Simulation summary

Formula; Space group; System; measured; Functional; Result
TiNbMoZn; P4mm, tetragonal; (110) surface plane, thickness t = 9.2 Å; -; DFT-r2SCAN; mean density of states in a window of roughly ±0.2 eV centred on E_F 0.858 states/eV per atom
Ag2In; -; slab cut parallel to the (101) plane, parent-cubic {610} orientation, thickness of about 8 Å, with replacement of the outermost indium by bismuth; -; DFT-r2SCAN; E_vac − E_F 4.2 eV
Sr6Rh2Ag; P-31m, trigonal; (11-20) surface plane, thickness t = 14.7 Å; -; SevenNet-0 (machine-learned potential); surface energy per unit area 0.3 J/m^2
Co2ZnSn4; R-3m, rhombohedral; (10-11) surface plane, thickness t = 7.2 Å; -; DFT-r2SCAN; mean density of states in a window of roughly ±0.2 eV centred on E_F 0.670 states/eV per atom
V2MoSe6; P-1, triclinic; tungsten atom occupying a molybdenum lattice site, 1/4 substitution; -; rVV10; mean density of states in a window of roughly ±0.4 eV centred on E_F 0.487 states/eV per atom
PdTl2Cl6; Fm-3m, cubic; (111) surface plane, thickness t = 11.2 Å; -; DFT-r2SCAN; electron affinity 5.9 eV
hexagonal LiO; P63/mmc; Ge substituting for Li (site 2 of 2), 1 in 16; undoped LiO (P63/mmc): optical gap 3.0 eV (powder, 295 K, UV/Vis diffuse reflectance); DFT-HSE06; "computed maximum gap around the Fermi energy 1.901 eV; computed electronic gap between occupied and empty levels 1.694 eV; M_tot per cell 3 μ_B; max. atomic spin moment m_s 0.466 μ_B"
Mg2HfPd9; P4/mmm, tetragonal; cadmium atom occupying a magnesium lattice site, 1/4 substitution; -; DFT-r2SCAN; ΔE_sub 0.7 eV
CsVCl6; F-43m, cubic; germanium atom occupying a vanadium lattice site, 1/4 substitution; -; SCAN; "M_tot per cell 0.999 μ_B; max. atomic spin moment m_s 0.110 μ_B"
Y6Bi2Sb3Te; C2/m, monoclinic; neutral antimony self-interstitial, supercell size: 36 atoms, reference: pure elements; -; DFT-r2SCAN; formation energy 3.6 eV
TaNi3; R-3m, rhombohedral; (0001) surface plane, thickness t = 6.4 Å; -; r2SCAN+rVV10; mean density of states in a window of roughly ±0.2 eV centred on E_F 0.639 states/eV per atom
V2W5C2N5; P3m1, trigonal; titanium atom occupying a tungsten lattice site (site 3 of 5), 20% Ti substitution; -; PBEsol+DMFT; "largest local d moment surviving at long times in the paramagnet 0.190 μ_B; largest instantaneous d-shell magnetic moment 1.736 μ_B"